Li2PdAl (F-43m): theory against experiment

Lattice constant a: experiment: 6.033 Å (diffraction) | calculated: PBE 6.101 Å; r2SCAN 6.066 Å; PBEsol 6.035 Å
Volume: experiment: 13.72 Å³/atom (diffraction) | calculated: vdW-DF 15.04 Å³/atom; LDA 13.34 Å³/atom; PET-OMAD-S (machine-learned potential) 13.73 Å³/atom; PBEsol 13.74 Å³/atom; BLYP 14.73 Å³/atom; HSE06 13.98 Å³/atom; AM05 13.77 Å³/atom; revPBE 14.57 Å³/atom; SCAN 13.69 Å³/atom; r2SCAN 13.95 Å³/atom; SevenNet-l3i5 (machine-learned potential) 14.28 Å³/atom; PBE 14.21 Å³/atom; PET-OMat-S (machine-learned potential) 14.17 Å³/atom; rev-vdW-DF2 14.08 Å³/atom